Computed values

* Cd₂HgTe₃ in No. 6: Stillinger-Weber (force field) volume per atom 33.9 Å³ per atom
* ZnSiO₃ in No. 8, neutral vacant silicon site (5-fold site), supercell of 30 atoms: PBEsol calculated largest gap near E_F 2.250 eV, calculated E_LUMO − E_HOMO 0.000 eV
* Ge₂Si in No. 12, neutral vacant silicon site, +0.5% equibiaxial strain in (001) ∥ cubic {311}, supercell size: 36 atoms: PW91 (remark: doubtful) net magnetic moment of the simulation cell (spin only) 0.236 μ_B, largest local magnetic moment (spin contribution) 0.033 μ_B
* SnSi₂S₃O₃ in No. 1: PBE (remark: doubtful: it includes the strain energy of another functional's geometry) ΔE_f -1.30 eV per atom
* CoPdGe2 in Pmn21, (100) surface, 10.2 Å film: PBEsol average nearest-neighbor distance 2.345 angstrom, slab thickness between the outermost nuclei 8.568 angstrom, shortest interatomic distance 2.266 angstrom
* (100)-oriented Cd₂ZnTe₃ surface in No. 44, slab thickness = 8.9 Å: r2SCAN conduction band minimum below the vacuum level 3.55 eV
* TiSi₄C₅ in No. 160: r2SCAN a 3.116 angstrom, lattice constant c 38.76 angstrom
* NbWS₄ in No. 160: vdW-DF-cx DOS within ~0.4 eV of E_F 0.358 states/eV per atom
* monoclinic ZrO₂: PET-MAD-S 1.6 (machine-learned potential) volume per atom 11.8 Å³ per atom; vs lab value: volume 11.72 Å³/atom (diffraction)
* HfZrVN₃ in No. 164, titanium atom occupying a zirconium lattice site, x_Ti = 16.7%: r2SCAN (remark: doubtful: the cells may differ in a second way, such as a distortion that only some of them made, so their differences needn't come from the stated change) DOS within ~0.4 eV of E_F 0.449 states/eV per atom
* ZrVSi in P4/nmm, (100) surface, 11.1 Å film: PBEsol WF 4.04 eV
* (100)-oriented PdSi surface in No. 129, slab thickness = 13.6 Å: SevenNet-0 (machine-learned potential) surface energy γ 0.78 J/m2
* SiO₂, (0001)-oriented film, ~9 Å thick, outermost O replaced by Se: LDA ionization potential (IP) 6.62 eV
* Mg₂SnSiN₄ in No. 82, neutral antisite magnesium on the silicon sublattice, 40-atom host supercell, chemical potentials taken from the elemental phases: PET-OMat-S (machine-learned potential) defect formation energy 5.41 eV
* HfNiSi in F-43m, (110) surface, 4.0 Å film: PBE ionization potential (IP) 3.94 eV
* Cd4H5F3 in P-43m: PBE hole effective mass (harmonic mean over directions) 0.447 m₀
* HfGe₃O₈ in No. 12: SevenNet-l3i5 (machine-learned potential) volume per atom 10.5 Å³ per atom
* Ti₂NbN₃ in No. 2, neutral vacant niobium site, supercell of 24 atoms: LDA average outward movement of the atoms coordinating the defect site 0.024 angstrom, maximum displacement of a host atom from its unrelaxed position 0.110 angstrom
* Ga₃Al₂InN₆ in No. 157: r²SCAN+rVV10 electron effective mass m* 0.22 m₀
* Hf3TiS8 in P2/m, neutral Hf vacancy (site 3 of 3), 24-atom cell, from the pure elements: PBE+D3(BJ) (remark: doubtful) defect formation energy 9.10 eV
* CrB-type CaSi: PBE DOS within ~0.2 eV of E_F 0.452 states/eV per atom
* (101̄0)-oriented PdNi₂ surface in No. 164, slab thickness = 9.1 Å: PBE WF 4.81 eV
* PbO in Pmn21: vdW-DF2 calculated E_gap 1.76 eV; vs lab value: PbO (phase not stated): band gap 1.9 eV (298 K)
* ZnInAlO₄ in No. 74, cadmium atom occupying an indium lattice site, 1/4 substitution: r2SCAN net magnetic moment of the simulation cell (spin only) 1 μ_B, largest local magnetic moment (spin contribution) 0.163 μ_B
* (112̄0)-oriented 2H-SiC surface in No. 186, 6.2 Å layer with hydrogen surface passivation: PBEsol calculated E_gap 3.28 eV; vs lab value: bulk SiC (2H, P63mc): band gap 3.2 eV
* InB₂N₃ in No. 167, two-dimensional (2D) nanosheet, 3L: HSE06@PBE calculated E_gap 3.22 eV
* NiSi₂ in No. 225, iron atom occupying a nickel lattice site, 1/16 substitution: PBEsol a 5.377 angstrom, average nearest-neighbor distance at the 8-coordinate dopant site 2.300 angstrom, ΔV_atom/V_atom -0.521 %
* (010)-oriented Sn₄GeS₃Te₂ surface in No. 160, slab thickness = 6.2 Å: LDA conduction band minimum below the vacuum level 4.31 eV
* Sn₃PbS₄ in No. 221: MS2 (remark: doubtful: it includes the strain energy of another functional's geometry) mixing energy relative to PbS and SnS in the Fm3̄m structure 5.655 meV per atom
* InAl₂B₃N₆ in No. 8: PBE (remark: doubtful: it includes the strain energy of another functional's geometry) ΔE_f -0.59 eV per atom
* epsilon-InSe, bismuth atom occupying a selenium lattice site (site 1 of 2), x_Bi = 6.25%: revPBE+D3(BJ) calculated largest gap near E_F 0.239 eV, calculated E_LUMO − E_HOMO 0.000 eV; vs lab value: undoped InSe (P-6m2): band gap 1.31 eV (4 K, near-band-edge photoluminescence peak)
* Hg₂ZnTe₃ in No. 5, indium atom occupying a mercury lattice site, 1/8 substitution: r2SCAN ΔE_sub 0.23 eV